Simulation summary

CaLa₂SnN (space group P4/mmm) was studied in vdW-DF, where its V/N equals 26.9 Å3/atom.
Cs₂RuBrCl₅ (space group I4mm) was studied in MACE-MPA-0 (machine-learned potential), where its V/N equals 34.4 Å3/atom.
Ti3Co (space group P63/mmc) was studied in PET-OMat-S (machine-learned potential), where its V/N equals 15.2 Å3/atom.
InGaO₃ II was studied in r2SCAN+D3(BJ), where its V/N equals 11.5 Å3/atom. Measurements on it find a volume of 11.42 Å³/atom (diffraction).
YFe₂Ga₂C (space group P4/mmm) ((001)-plane biaxial strain: +1.5%) was studied in PBEsol, where its V/N equals 13.5 Å3/atom.
Within AM05, Ca₃ZnO₄ (space group Cmmm) is found to have a V/N of 12.7 Å3/atom.
Within AM05, ZrTiAs (space group I4/mmm) (at 15 GPa) is found to have a V/N of 15.8 Å3/atom.
HfRhPt (space group P6₃/mmc) was studied in OFR2, where its V/N equals 16.0 Å3/atom.
Within MACE-MPA-0 (machine-learned potential), NaLi₂Se₂S₇ (space group Imm2) (remark: doubtful: it relaxed to a cell whose proportions differ from the given one's by over 8%) is found to have a V/N of 25.0 Å3/atom.
Li₂Tl₂STe₃ (space group C2) was studied in r²SCAN, where its V/N equals 31.4 Å3/atom.
RuIr (space group Pmma) was studied in MACE-MPA-0 (machine-learned potential), where its V/N equals 14.1 Å3/atom.
TiTaAlN (space group P-6m2) was studied in LDA, where its V/N equals 13.1 Å3/atom.
Within PBEsol, Hf2ZrGa3Al6 (space group Fmmm) (at 2 GPa) is found to have a V/N of 16.7 Å3/atom.
Within r2SCAN+rVV10, LiHSe (space group Amm2) is found to have a V/N of 17.7 Å3/atom.
Pd₅In (space group R32) was studied in HSE06, where its V/N equals 15.7 Å3/atom.
Within r²SCAN, VRuPtAu (space group Pmmm) ((100)-plane biaxial strain: -1.5%) (remark: doubtful) is found to have a V/N of 14.7 Å3/atom.
Within Stillinger-Weber (force field), ordered Hg₀.₇₅Cd₀.₂₅S (space group P-43m) is found to have a V/N of 25.1 Å3/atom.
Within r2SCAN+rVV10, In6NP4As (space group R3) (-1% biaxial strain in the (0001) plane) is found to have a V/N of 23.5 Å3/atom.
Within r2SCAN+D4, Sb₂S₂Te (space group R-3m) ((0001)-plane biaxial strain: +0.75%) is found to have a V/N of 27.2 Å3/atom.
Ga₂AlP₂Sb (space group I-4m2) (at 4.5 GPa) was studied in PBEsol+D3(BJ), where its V/N equals 21.3 Å3/atom.
Within B3LYP, Ca₂LaTaO₆ (space group R-3) is found to have a V/N of 14.8 Å3/atom.
Within PBEsol, TlRbHgTe (space group F-43m) is found to have a V/N of 33.7 Å3/atom.
Within PBEsol, Ag₂O (space group Fm-3m) is found to have a V/N of 15.1 Å3/atom. Measurements on Ag2O (Pn-3m) find a volume of 17.98 Å³/atom (diffraction).
Within optB88-vdW, AgSn (space group Cmcm) is found to have a V/N of 22.7 Å3/atom.
Within r²SCAN, MgGa₂GeN₄ (space group I-42m) is found to have a V/N of 11.6 Å3/atom.
Within PBEsol, SrAgO₂ (space group C2/m) (under uniaxial strain of -1.2% in the [001] direction) is found to have a V/N of 15.0 Å3/atom.
SrYAgSe₃ (space group Cmcm) was studied in PBEsol, where its V/N equals 24.6 Å3/atom.
Within PBEsol, TiNb₅W₂Al₄ (space group I4mm) is found to have a V/N of 16.3 Å3/atom.
Ge₅SSeTe₃ (space group Cm) was studied in r2SCAN+SOC, where its V/N equals 26.0 Å3/atom.
Within r2SCAN+D4, In5Al2P4As3 (space group R3m) (+1.6% biaxial strain in the (0001) plane) is found to have a V/N of 25.6 Å3/atom.
ScIr2Ga (space group Fm-3m) (+2% biaxial strain in the (110) plane) was studied in LDA, where its V/N equals 14.9 Å3/atom.
BaAg₃Ge (space group I4mm) was studied in PET-OMAD-S (machine-learned potential), where its V/N equals 23.0 Å3/atom.